DFT results

| Crystal | Symmetry | Case | Theory | Result | observed |
|---|---|---|---|---|---|
| tetragonal lithium scandium oxide LiScO₂ | No. 141 | - | r2SCAN | magnetic moment per atom 0.00 μB/atom | - |
| Ti₂SnC MAX phase | - | - | r2SCAN | magnetic moment per atom 0.00 μB/atom | - |
| tetragonal barium yttrium niobium oxide Ba₂YNbO₆ | No. 87 | - | r2SCAN | frequency of the highest optical mode at q = 0 neglecting LO–TO splitting 793 cm-1; position of the strongest Raman peak between 120 and 400 cm⁻¹ 376 cm-1; dS/dΩ of the strongest Raman line within 120–400 cm⁻¹ 47.0 10⁻⁹ per cm and steradian; total Raman efficiency S_tot in the 120–400 cm⁻¹ window without LO lines 110.6 10⁻⁹ per cm and steradian; area of the most intense Raman band in the 120–400 cm⁻¹ range as a percentage of the full-spectrum area 15 % | Ba2YNbO6 (Fm-3m): highest zone-centre phonon 806 cm⁻¹ (powder, Raman) |
| RhH2 | Fm-3m | - | r²SCAN with the coupling to phonons | electronic specific heat coefficient γ calculated with r2SCAN 2.37 mJ/(mol K²) | - |
| CeMgHg2 | Fm-3m | - | r2SCAN | ρ 9.49 g/cc; decomposition energy ΔE_d (compound minus competing phases) 21 meV atom⁻¹; cohesive energy (E_coh) 2.14 eV atom⁻¹; total DOS at the Fermi energy 0.54 per eV per atom | - |
| KInO2 | R-3m | - | a calculation of effective masses (r²SCAN on HSE06's structure, without spin-orbit coupling) | average hole effective mass (r2SCAN) 2.12 m₀; electron density-of-states effective mass 0.33 m₀; smallest principal value of the conduction-band effective mass tensor 0.30 m₀; maximum directional electron effective mass 0.41 m₀; interband spacing to the next-higher band at the electron band edge 3.79 eV; hole DOS mass 10.66 m₀ | - |
| tetragonal lithium beryllium arsenide LiBeAs | No. 129 | - | r2SCAN | calculated VBM–CBM gap 1.41 eV | - |
| trirutile-type Li₂GeF₆ | - | - | HSE06 | calculated VBM–CBM gap 8.86 eV | - |
| cubic lithium magnesium arsenide LiMgAs | No. 216 | temperature: 300 | Boltzmann equation in PET-MAD (on a structure that the potential relaxed and DFT didn't) | MLIP-BTE mean free path Λ_50 at 50% thermal conductivity accumulation at 300 K 80.2 nm | - |
| cubic Au-Ti-Al compound Au₂TiAl | No. 225 | - | PBEsol, fully quasi-harmonic | full-QHA α_V/3 at 300 K (PBEsol) 16.0 ppm/K | - |
| tetragonal tantalum nickel germanide Ta₄NiGe | No. 124 | - | r2SCAN | formation energy per atom -0.32 eV atom⁻¹ | - |
| hexagonal Rh-Be compound RhBe₃ | No. 194 | - | r2SCAN | calculated VBM–CBM gap 0.00 eV | - |